Calculated properties

NaTaW2MoO12 (C2/c)
functional: HSE06
calculated least direct gap: 4.25 eV
density: 5.19 g/cm³
energy above competing phases: 42 meV/atom

Bi4Ti3O12 (I-43d)
functional: HSE06
calculated least direct gap: 5.16 eV

MgCd2ZnO4 (Imma)
functional: r2SCAN
calculated least direct gap: 0.99 eV

Ge5As4 (Pnma)
functional: HSE06
calculated least direct gap: 1.90 eV
calculated band gap with spin-orbit coupling: 1.83 eV

RbMgF3 (Cmcm)
functional: HSE06
calculated least direct gap: 8.88 eV

RbIO3 (R3m)
functional: HSE06
calculated least direct gap: 3.97 eV
calculated band gap with spin-orbit coupling: 3.74 eV
measured: band gap = 4.0 eV (powder), optical gap = 4.0 eV (at an unstated temperature)

Mg2MnN2 (P-3m1)
functional: HSE06
calculated least direct gap: 1.71 eV

Sc2Ti3O9 (C2/c)
functional: HSE06
calculated least direct gap: 4.45 eV

Sr3BeO4 (Pbcm)
functional: HSE06
calculated least direct gap: 5.05 eV
calculated band gap with spin-orbit coupling: 5.05 eV

AuVO3 (Pbcm)
functional: HSE06
calculated least direct gap: 1.07 eV
calculated band gap with spin-orbit coupling: 0.95 eV

LiFeO2 (Cmc2_1)
functional: HSE06
calculated least direct gap: 3.39 eV
density: 4.29 g/cm³
energy above competing phases: 46 meV/atom
measured: LiFeO2 (cubic, Fm-3m): density = 4.368 g/cm³ (single crystal)

BaSiAs2 (I-42d)
functional: HSE06
calculated least direct gap: 1.22 eV
calculated band gap with spin-orbit coupling: 1.21 eV
density: 4.83 g/cm³
energy above competing phases: 26 meV/atom

Ca4HfN4 (Cmcm)
functional: HSE06
calculated least direct gap: 2.56 eV
calculated band gap with spin-orbit coupling: 2.51 eV

Au3TaS4 (P-43m)
functional: HSE06
calculated least direct gap: 2.10 eV
calculated band gap with spin-orbit coupling: 1.17 eV

LiYH4 (Pban)
functional: HSEsol
calculated least direct gap: 3.48 eV
calculated band gap with spin-orbit coupling: 3.07 eV
density: 2.61 g/cm³
energy above competing phases: 111 meV/atom

BiInF8 (C2/c)
functional: HSE06+D3
calculated least direct gap: 5.10 eV
calculated band gap with spin-orbit coupling: 5.14 eV
density: 4.62 g/cm³
energy above competing phases: 7 meV/atom